First-principles data

At the PBEsol level, SnHg3S4 [I-42m] shows a volume of 27.0 Å³ per atom.
Experiment gives Mn (I-43m) a volume of 12.20 Å³/atom (diffraction). At the r²SCAN level, cubic Mn (manganese) [Pm3̄n] shows a volume of 10.5 Å³ per atom.
At the EAM (force field) level, tetragonal Co1 Ni1 Pt4 [P4/mmm] shows a volume of 13.5 Å³ per atom.
At the r²SCAN+rVV10 level, monoclinic S5 Te3 W4 [Cm] shows a volume of 21.0 Å³ per atom.
At the PBEsol level, La2InGe [Amm2] shows a volume of 28.7 Å³ per atom.
According to r²SCAN, Y2ScIn2 [P4/mbm] has a volume of 27.4 Å³ per atom.
According to PET-OMAD-S (machine-learned potential), tetragonal C3 Ta2 W1 [I4/mmm] has a volume of 10.7 Å³ per atom.
At the MACE-MPA-0 (machine-learned potential) level, tetragonal Gd1 Mn1 Si1 [P4/nmm] shows a volume of 18.9 Å³ per atom.